Computed values

Formula; Space group; Case; Functional; Remark; Result; lab value
Ca2GeTe3; Immm, no. 71; -; HSE06; -; volume 30.7 Å³/atom; -
Cd3Zn2SeTe4; R3m, no. 160; V(Zn)^{0} (site 1 of 2), 40-atom supercell, referenced to the pure elements; MACE-MPA-0 (machine-learned potential); -; formation energy 1.48 eV; -
Nb2NiGe2; C2/m, no. 12; -; PBEsol; -; lowest optical phonon at the zone centre (negative if imaginary) 101.6 cm⁻¹; -
LaZrGe; I4/mmm, no. 139; V(La)^{0}, 30-atom supercell, referenced to the pure elements; HSE06; doubtful: it includes the strain energy of another functional's geometry; formation energy 2.78 eV; -
CuBS2; I-42d; Se substituting for Cu, 1 in 8; r2SCAN; -; "computed widest gap near the Fermi level 1.026 eV; computed gap between filled and empty levels 0.226 eV"; undoped CuBS2 (I-42d): band gap 3.61 eV (powder, UV-Vis diffuse reflectance)
Ca2RhZn3; R-3m, no. 166; V(Zn)^{0}, 24-atom simulation cell; PBEsol; -; density of states within about 0.4 eV of the Fermi level 0.564 states/eV per atom; -
MgNb2S4; Pnnm; -; PBEsol+DMFT; -; computed band gap 0.64 eV; -
V2WRh; P4/mmm, no. 123; (110) facet, film 4.3 angstroms in thickness; r²SCAN+SOC; -; work function 4.52 eV; -
Mg2Ag2In; P4/mbm; (100) surface, 3.8 Å film; r²SCAN+SOC; -; surface energy 0.86 J/m2; -
CsRhSe2; R3m, no. 160; (11-20) facet, film 3.9 angstroms in thickness; HSE06; doubtful: it includes the strain energy of another functional's geometry; surface energy 0.40 J/m2; -
PdAgSn2; P-3m1, no. 164; (10-10) facet, film 10.8 angstroms in thickness; HSE06; -; density of states within about 0.2 eV of the Fermi level 0.465 states/eV per atom; -
HfZr3N4; C2/m, no. 12; -; r2SCAN; -; density of states within about 0.4 eV of the Fermi level 0.310 states/eV per atom; -
α-Rb2Te; Pnma; (010) surface, 11.0 Å film; optB88-vdW; doubtful: it includes the strain energy of another functional's geometry; surface energy 0.31 J/m2; -
Cs2VOF5; I4mm; -; AM05; -; volume 20.7 Å³/atom; -
MgTaRuIr; F-43m, no. 216; (110) facet, film 19.8 angstroms in thickness; HLE16; -; work function 4.70 eV; -
hexagonal GeSb4Te7; P-3m1; Pd substituting for Ge, 1 in 4; r²SCAN+rVV10; -; "lattice constant a 4.248 Å; lattice constant c 23.91 Å; mean distance from the doped site to its 6 nearest neighbours 2.853 Å; change in volume per atom -1.915 %"; -